First-principles data

Ca3SnO (#221), at the lattice parameters of Sr3SnO
functional: optB86b-vdW
remark: doubtful: the gap is so narrow that the bands may be crossed or inverted
calculated Eg^dir: 0.121 eV

BiSb3Se2Te4, free-standing 2D crystal
functional: DFT-HSE06
calculated Eg^dir: 1.317 eV

Cs2Pb2Cl3Br3 (Pmmm), +1.6% uniaxial strain along [010]
functional: HSE06@PBE
calculated Eg^dir: 2.067 eV
lab value: unstrained CsPbBr1.5Cl1.5 (alloy, Pnma): band gap 2.72 eV

ordered Ti0.5Hf0.5O2 (#65), (001) in-plane biaxial strain of +1.6%, no out-of-plane cell relaxation
functional: DFT-HSE06
calculated Eg^dir: 3.787 eV